Computed values

Within PBE, AlCuInO4 (space group R3m, No. 160) is found to have a lowest optical phonon at the zone centre (negative if imaginary) of 96.42 cm⁻¹.
Al3CoIrPt (space group P4mm, No. 99) (-0.8% [100] uniaxial strain) was studied in PBEsol, where its density of states within about 0.2 eV of the Fermi level equals 0.357 states/eV per atom, its energy relative to the unstrained cell equals 0.494 meV/atom and its uniaxial stress, positive in tension equals -1.728 GPa.
Within PBE, Br5Cl5Cs2Sn4 (space group Cm, No. 8) (-2.4% [100] uniaxial strain) is found to have a computed band gap of 2.86 eV.
AlAsInP (space group Pmm2, No. 25) (ε_biax = -3% in the (001) plane) was studied in PBEsol, where its mean electron effective mass equals 0.30 m_e.
Ca2InCrO5 (space group Ima2) was studied in r2SCAN, where its net magnetic moment equals 0.00 μB/atom.
Within PBEsol, indium (space group I41/amd, No. 141) (remark: doubtful) is found to have a mean Fermi velocity of 12.78 10⁵ m/s.
Within LDA (VWN), SSb2SeTh2 (space group P21/m, No. 11) (at a pressure of 3 GPa) is found to have a density of states within about 0.4 eV of the Fermi level of 0.588 states/eV per atom.
Ge5N8Si (space group Pm, No. 6) (ε_biax = +2% in the (100) plane) was studied in PBEsol, where its longest distance from N to its first shell of neighbours equals 1.887 Å and its strain normal to the (100) plane equals -1.680 %.
Within HSE06@PBE, MgSe2Sn (space group P4mm, No. 99) is found to have a computed band gap of 0.86 eV.
Within PBEsol, L10 PtZn (ε_biax = -2.4% in the (001) plane) (remark: doubtful) is found to have an energy relative to the unstrained cell of 10.03 meV/atom.
Ni3Cd3Se4 (space group Pm) was studied in LDA, where its density of states within about 0.2 eV of the Fermi level equals 0.504 states/eV per atom.
Within PBE, Fe6Ge6Ho (space group Cmcm, No. 63) (remark: 4f levels left out) is found to have a computed gap between filled and empty bands at the mesh's k-points, which can be wider than the band gap (0 if under 0.1 eV) of 0.00 eV.
Within r2SCAN, HfO8Ti3 (space group Pmmm, No. 47) (+1.6% strain along the [010] axis, no transverse cell relaxation) is found to have an energy relative to the unstrained cell of 3.734 meV/atom and a uniaxial stress, positive in tension of 7.159 GPa.
Ti2NbVO8 (space group Pmmm) was studied in PBE, where its net magnetic moment equals 0.14 μB/atom.
Within PET-OMAD-S (machine-learned potential), NiAs2 (space group Pa-3) (on the lattice of PtAs2) is found to have a bulk modulus of 66 GPa.
LuMg (space group Pm-3m, No. 221) was studied in PET-OMAD-S (machine-learned potential), where its volume equals 24.6 Å³/atom. As measured, LuMg (Pm-3m) has a volume of 25.33 Å³/atom (diffraction).